tetragonal zirconium trialuminide, (001) in-plane biaxial strain of +1% by DFT (PBEsol) => volume 17.3 Å³/atom; vs experiment: unstrained ZrAl3 (I4/mmm): volume 17.28 Å³/atom (diffraction)
Ta2WMo2 [Fmmm], [001] axis strained uniaxially by -1.6% by DFT (PBEsol) => longest distance from Mo to its first shell of neighbours 3.197 Å, mean transverse strain 0.559 %
FeCo2 [C2/m] by DFT (PBEsol) => density of states within about 0.2 eV of the Fermi level 0.931 states/eV per atom, spin polarisation near the Fermi level -49.68 %, largest spin moment on one atom 2.452 μB
Mo2SSe3, freestanding sheet by DFT (PBEsol) (remark: doubtful) => ionization energy 5.65 eV
Pb3ZrNb2O9 [Cmmm] by DFT (r2SCAN) => longest distance from Zr to its first shell of neighbours 2.097 Å
Sc2InAlN4 [C2/m] by revPBE => calculated smallest direct gap 1.874 eV
SiSn [Pm-3m] by GFN1-xTB (tight binding) => energy relative to the P2/c structure 207.7 meV/atom
alpha-Ti [P63/mmc], -1% biaxial strain in the (0001) plane by MEAM (force field) (remark: without LO-TO splitting) => highest zone-center phonon frequency 212 cm-1